{"compound": "IrNi2Cu2", "space_group": "R-3m", "method": "PET-OMat-S (machine-learned potential)", "remark": "without LO-TO splitting", "maximum zone-center phonon frequency (no LO-TO splitting) [cm^-1]": 266}
{"compound": "In2Al2PBi3", "space_group": "Pmm2", "method": "DFT (PBEsol)", "volume per atom [Å3/atom]": 31.3}
{"compound": "Al2O3", "space_group": "Pbcn", "method": "HSE06+D3(BJ)-ATM", "computed smallest direct gap [eV]": 7.409, "experiment": "Al2O3 (α, R-3c): band gap = 8.7 eV (single crystal)"}
{"compound": "VSnS2Se2", "space_group": "P3m1", "system": "biaxial ε_∥ = -1%, (0001) plane", "method": "PBE+D3(BJ)", "volume per atom [Å3/atom]": 21.1}
{"compound": "CoIr2Si6", "space_group": "P-3m1", "method": "vdW-DF", "electronic DOS in a window of about ±0.2 eV centered on the Fermi energy [states/eV per atom]": 0.330}
{"compound": "InAl5N5P", "space_group": "P3m1", "method": "PET-OMAD-S (machine-learned potential)", "wavenumber of the lowest-lying optical phonon at the Brillouin zone centre (negative if imaginary) [cm^-1]": -25.78}
{"compound": "SrNaIn2", "space_group": "Fm-3m", "system": "-2.4% uniaxial strain along [110]", "method": "WC", "electronic DOS in a window of about ±0.2 eV centered on the Fermi energy [states/eV per atom]": 0.516, "Fermi-surface average of v_F [10⁵ m/s]": 7.727}
{"compound": "cubic CaF2", "system": "biaxial ε_∥ = +1%, (111) plane", "method": "AM05", "harmonic average of the effective mass of holes over crystal directions [m₀]": 1.971, "strain energy per atom [meV per atom]": 0.682, "⟨σ_∥⟩ (tension positive) [GPa]": 1.216}
{"compound": "Tl5HgVO6", "space_group": "P-31c", "method": "PBE+U", "heat of formation [eV/atom]": -0.98}
{"compound": "PbBr2", "space_group": "P4_2/mnm", "system": "biaxial ε_∥ = -1%, (001) plane", "method": "MACE-MPA-0+D3(BJ) (machine-learned potential)", "volume per atom [Å3/atom]": 38.0, "experiment": "unstrained PbBr2 (Pnma): volume = 30.34 Å³/atom (diffraction)"}
{"compound": "Ba2CuTe3", "space_group": "P-6", "method": "PW91", "heat of formation [eV/atom]": -0.84}
{"compound": "WO3", "space_group": "P1", "system": "biaxial ε_∥ = -2.25%, (001) plane", "method": "MACE-MPA-0 (machine-learned potential)", "remark": "doubtful", "volume per atom [Å3/atom]": 16.2, "experiment": "unstrained WO3 (P21/c): volume = 13.24 Å³/atom (diffraction)"}